- GaIn3P3Sb (No. 25): MACE-MPA-0 (machine-learned potential) cell volume per atom 27 Å³ per atom
- O6RuScSr2 (No. 225), on the lattice of Ba2ScRuO6: DFT (PBEsol) D(E) averaged from about 0.2 eV below to about 0.2 eV above EF 0.275 states/eV per atom, spin polarisation of the electronic states near the Fermi level 29.14 %, largest single-site spin moment (m_max) 1.484 μB; vs measured: unstrained O6RuScSr2 (P21/c): ordered moment 1.97 μB (for Ru, 3 K, neutron powder diffraction)
- F2Ra2Te (No. 139): sX-LDA cell volume per atom 27 Å³ per atom
- Al3FeTiZr (No. 160): LDA+SOC net magnetization 0.2 μB per atom
- Ba2CdGa6Mg (No. 21): OFR2 cell volume per atom 23 Å³ per atom
- Ag2ZnSnS4 (I-4): hybrid DFT (HSE06) calculated smallest valence-to-conduction band gap at the same k-point 1.732 eV
- F6NaRu (No. 148), -0.5% biaxial strain in the (0001) plane: MS1 cell volume per atom 15 Å³ per atom
- Ag2GeTe3 (No. 8): N12 D(E) averaged from about 0.4 eV below to about 0.4 eV above EF 0.292 states/eV per atom
- SrSn5 (P6/mmm): SOGGA11 (remark: without LO-TO splitting) highest phonon wavenumber at q = 0 (without LO–TO splitting) 138 cm-1
- CoCuEuP2 (No. 119): MACE-MPA-0 (machine-learned potential) lowest zone-center optical phonon frequency (negative if imaginary) 109.7 cm-1
- F4GaIn (No. 15): DFT (r2SCAN) electron effective mass m* 0.53 m_0
- Cu2GaBSe4 (I-4): hybrid DFT (HSE06) electron effective mass m* 0.15 m_0